Computed values

revTPSS predicts that tungsten hemicarbide [Pnnm] has an average volume per atom of 12.3 Å^3/atom.
SevenNet-l3i5 (machine-learned potential) gives TiTaCSi [R3m] (under an applied pressure of 6 GPa) an average volume per atom of 12.9 Å^3/atom.
GLLB-SC gives gray elemental selenium (under uniaxial strain of +2% in the [11-20] direction) an effective mass of electrons of 0.24 m0.
PBE predicts that frankdicksonite (barium difluoride) has an average volume per atom of 20.3 Å^3/atom. Measurements on it find a volume of 19.86 Å³/atom (diffraction).
rev-vdW-DF2 gives SrGa2 [P6/mmm] a D(E) averaged from about 0.2 eV below to about 0.2 eV above EF of 0.450 states/eV per atom and a ⟨vF⟩ of 5.474 10⁵ m/s.
r2SCAN gives WMo [R3] (-1.2% isotropic strain within the (10-10) plane) a D(E) averaged from about 0.2 eV below to about 0.2 eV above EF of 0.435 states/eV per atom, a strain energy per atom of 6.770 meV atom⁻¹ and a mean in-plane stress σ∥ (positive = tensile) of -5.386 GPa.
LDA gives Hf5SiN8 [F-43m] a formation enthalpy of -2.04 eV/atom.
LDA gives zinc-blende SiGe [F-43m] (+2% uniaxial strain along [111]) an average volume per atom of 20.9 Å^3/atom.
HSE06@PBE gives In4AlSbPAs5 [Cm] a calculated minimum vertical band gap of 0.929 eV.
PBEsol gives antiperovskite Sr3SnO [Pm-3m] a compression modulus of 49 GPa.
PBEsol predicts that antiperovskite Cr3PtN (ferromagnetic) has a formation enthalpy of -0.43 eV/atom.
PET-OMAD-S (machine-learned potential) predicts that Hf3VC2N2 [P3m1] (remark: without LO-TO splitting) has a highest-frequency Γ mode without LO–TO splitting of 659 cm-1.
LDA predicts that TiO [P-6m2] (remark: doubtful) has a D(E) averaged from about 0.2 eV below to about 0.2 eV above EF of 0.036 states/eV per atom.
PBEsol gives KEuHfNbO6 [F-43m] an average volume per atom of 13.2 Å^3/atom.
WC predicts that Mo4FeNiB4 [C2/m] (remark: doubtful: it includes the strain energy of another functional's geometry) has a formation enthalpy of -0.52 eV/atom.
PET-MAD-S 1.6 (machine-learned potential) predicts that SnGeO4 [I41/a] has an average volume per atom of 10.4 Å^3/atom.